First-principles data

According to DFT (PBEsol), B1 Cu1 Hg1 S4 Zn1 (space group I-4, no. 82) has a calculated E_gap of 0.8 eV.
At the r²SCAN0 level, Ba2 La1 O6 Sb1 (space group Fm-3m, no. 225) (cell parameters taken from Ba2TbSbO6) shows a calculated E_gap of 7.1 eV.
According to WC, Fe5 Mn2 Pt1 (space group P4mm, no. 99) has a net magnetization of 1.9 μB/atom.
According to PBEsol+D3(BJ), Kr (space group P6_3/mmc, no. 194) has a volume of 46 Å^3/atom.
At the r²SCAN+D3(BJ) level, C6H14Cl2N2O2Zn (space group P-1, no. 2) (P = 3 GPa) shows a conduction-band effective mass of 3.79 m0.
According to PBEsol+D3(BJ), Tl2TeS4 (space group C2/m) has a conduction-band effective mass of 0.30 m0.
At the SCC-DFTB+LJ (tight binding) level, C18H12N4 (space group P-1, no. 2) (P = 1.5 GPa) (remark: doubtful) shows a directionally averaged hole effective mass (harmonic mean) of 2.187 m0.
At the DFT (r2SCAN) level, Cd1 O6 Te1 Ti1 (space group P-31m, no. 162) shows a crystal density of 5.497 g/cm³, an average nearest-neighbor distance of 1.984 Å, a unit-cell parameter a of 5.253 Å and a c of 9.705 Å.
At the DFT (r2SCAN) level, Cu2 In1 La1 Te4 (space group P2/m, no. 10) shows a strong-absorption onset (α = 10 μm⁻¹) of 1.423 eV, a reflectance at 589 nm of 35.27 %, a refractive index at a wavelength of 589 nm of 3.548, an imaginary part of the refractive index at 589 nm of 1.114, a refractive index at a wavelength of 193 nm of 1.477 and an imaginary part of the refractive index at 193 nm of 1.975.
According to DFT (r2SCAN), P9 S2 Se4 (space group P-1, no. 2) has a volume of 22 Å^3/atom.
According to DFT (PBEsol), K1 Na1 Nb2 S6 (space group Cm, no. 8) has a Hill shear modulus of 16.89 GPa, a Hill-averaged Young's modulus of 43.60 GPa, a VRH Poisson's ratio of 0.291, a vL (polycrystal) of 4.165 km s⁻¹, a vt (polycrystal) of 2.262 km s⁻¹ and an elastic-constant Debye temperature TD of 267.6 K.
At the DFT-LDA level, O7 Pb1 Ti3 (space group P2_1/m, no. 11) shows a calculated lowest direct band-gap energy E_dir of 2.355 eV.
According to PBEsol+SOC, Co3 Ge2 Nb1 (space group P4/mmm, no. 123) has a D(E) averaged from about 0.2 eV below to about 0.2 eV above EF of 0.742 states/eV per atom, a maximum local spin moment of 0.445 Bohr magnetons and a maximum absolute site-resolved orbital moment m_orb of 0.023 Bohr magnetons.
At the DFT (r2SCAN) level, Li2HPS4 (space group P1) (-1% uniaxial strain along [100]) shows a strain-induced change in total energy of 0.179 meV atom⁻¹ and a uniaxial stress σ (positive in tension) of -0.269 GPa.
In experiments on B1 Cu1 S2 (I-42d), the optical gap is 3.61 eV (at an unstated temperature, by diffuse reflectance, on a powder). According to hybrid DFT (HSE06), B1 Cu1 S2 (space group P2_1, no. 4) (uniaxially strained by +0.75% along [001]) has a calculated E_gap of 2.2 eV.
According to DFT (PBEsol), YPd5Ge2 (space group Immm) has a calculated E_gap of 0.0 eV.